Q: What does PBEsol give for Mg2LaAg2 in I4/mmm, tetragonal?
A: The near-Fermi-level density of states (DOS, window half-width ≈ 0.2 eV) is 0.679 states/eV per atom, the direction-averaged ωp is 5.156 eV, the in-plane Drude plasma frequency is 5.216 eV, the bare c-axis plasma frequency ωp,c is 5.032 eV, the direction-averaged ρλ is 11.24 10⁻¹⁶ Ω m² and the ρ0λ within the basal plane is 11.12 10⁻¹⁶ Ω m².

Q: What does HSE06 give for VTi3C2Si2 in Pmm2?
A: The near-Fermi-level density of states (DOS, window half-width ≈ 0.2 eV) is 0.348 states/eV per atom.

Q: What does BEEF-vdW give for TaVGe in P4/nmm, tetragonal?
A: The near-Fermi-level density of states (DOS, window half-width ≈ 0.2 eV) is 0.618 states/eV per atom.

Q: What does r2SCAN give for titanium(IV) nitride in Pnma, orthorhombic?
A: The calculated bandgap is 0.34 eV.
Experimentally, Ti3N4 (phase not stated) has an optical gap of 0.93 eV.

Task: estimate the MACE-MPA-0 (machine-learned potential) result for ordered RuNiGe0.5Si0.5 in P4mm, tetragonal.
Answer: lowest Γ-point phonon frequency excluding acoustic modes (imaginary reported as negative) 104.9 cm^-1

Task: estimate the r2SCAN0 result for ZnGa2SnAs4 in I-42m, tetragonal (lattice fixed to that of CdGa2SnAs4).
Answer: calculated bandgap 1.35 eV

Task: estimate the PET-OMAD-S (machine-learned potential) result for Cu3Sc3SiSe8 in P-4.
Answer: G_VRH 10.00 GPa, Hill-averaged Young's modulus 28.11 GPa, single-crystal elastic constant C11 63.83 GPa, single-crystal elastic constant C12 36.90 GPa, single-crystal elastic constant C13 47.20 GPa and single-crystal elastic constant C33 57.60 GPa

Q: What does HSE06 give for BaN2 in C2/c (remark: without LO-TO splitting)?
A: The maximum zone-center phonon frequency (no LO-TO splitting) is 1683 cm^-1.

Task: estimate the PET-MAD-S 1.6 (machine-learned potential) result for CaLaIr in P3m1, trigonal (lattice fixed to that of SrLaIr) (remark: without LO-TO splitting).
Answer: maximum zone-center phonon frequency (no LO-TO splitting) 178 cm^-1

Q: What does r2SCAN give for kesterite copper zinc germanium sulfide?
A: The unit-cell parameter a is 5.307 Å, the c is 10.53 Å, the calculated density is 4.407 g/cm3 and the mean nearest-neighbour distance is 2.274 Å.
In experiments on it, a = 5.342, c = 10.51 Å (X-ray diffraction). In experiments on Cu2ZnGeS4 (orthorhombic wurtz-stannite, Pmn21), the density is 4.37 g/cm³ (observed).

Task: estimate the r2SCAN result for hafnium monosilicide in Cmcm, orthorhombic.
Answer: volume per atom 16.8 Å³/atom
In experiments on HfSi (Pnma), the volume is 16.97 Å³/atom (diffraction).

Q: What does rVV10 give for 1T-molybdenum ditelluride?
A: The calculated density is 7.306 g/cm3, the mean nearest-neighbour distance is 2.780 Å, the unit-cell parameter a is 3.581 Å, the c is 7.184 Å and the mean bond length between the Mo site and its 6 nearest neighbours is 2.780 Å.
In experiments on MoTe2 (hexagonal, P63/mmc), the density is 7.7 g/cm³ (298 K).

Task: estimate the HSE06 result for ordered Ga0.25Al0.75P0.75As0.25 in Pm, monoclinic.
Answer: calculated bandgap 2.09 eV

Task: estimate the HSE06 result for ordered K0.5Li0.5CuBr2 in I222, orthorhombic (uniaxial [010] strain of +0.5%).
Answer: calculated bandgap 3.46 eV

Q: What does PBEsol give for RbK2H2F in I4/mmm (-0.75% biaxial strain in the (001) plane)?
A: The ε(0) is 7.6.

Q: What does PBEsol give for Sc4PdNi2Cu in R-3m, rhombohedral (+1% biaxial (10-10) strain at constant perpendicular cell length) (remark: without LO-TO splitting)?
A: The maximum zone-center phonon frequency (no LO-TO splitting) is 252 cm^-1.

Q: What does PBEsol give for wurtzite zinc oxide in P6_3mc, hexagonal (uniaxial [11-20] strain of +2%)?
A: The volume per atom is 11.8 Å³/atom.
Experimentally, unstrained ZnO (P63mc) has a volume of 11.80 Å³/atom (diffraction).

Q: What does HSE12 give for Nb3Mo4Cu in I4/mmm, tetragonal?
A: The near-Fermi-level density of states (DOS, window half-width ≈ 0.2 eV) is 0.691 states/eV per atom.

Task: estimate the PET-OMAD-S (machine-learned potential) result for In2Sc3P3N2 in C2/m, monoclinic.
Answer: B0 85 GPa

Q: What does PBEsol give for SrCdAgSn2 in I-4m2, tetragonal?
A: The near-Fermi-level density of states (DOS, window half-width ≈ 0.2 eV) is 0.225 states/eV per atom, the direction-averaged ωp is 4.335 eV, the in-plane Drude plasma frequency is 4.558 eV, the bare c-axis plasma frequency ωp,c is 3.851 eV, the direction-averaged ρλ is 24.36 10⁻¹⁶ Ω m² and the ρ0λ within the basal plane is 22.52 10⁻¹⁶ Ω m².

Task: estimate the HSEsol result for alpha-hafnium.
Answer: near-Fermi-level density of states (DOS, window half-width ≈ 0.2 eV) 0.494 states/eV per atom and average Fermi velocity 5.509 10⁵ m/s

Task: estimate the GFN1-xTB (tight binding) result for GaB4N3P2 in Imm2, orthorhombic (remark: without LO-TO splitting).
Answer: maximum zone-center phonon frequency (no LO-TO splitting) 936 cm^-1

Task: estimate the HSE06 result for YAsO2S in P3m1, trigonal.
Answer: calculated bandgap 3.10 eV

Q: What does PBEsol give for MgTi2Rh in P4mm, tetragonal (pressure: 6 GPa)?
A: The near-Fermi-level density of states (DOS, window half-width ≈ 0.2 eV) is 0.446 states/eV per atom and the average Fermi velocity is 3.654 10⁵ m/s.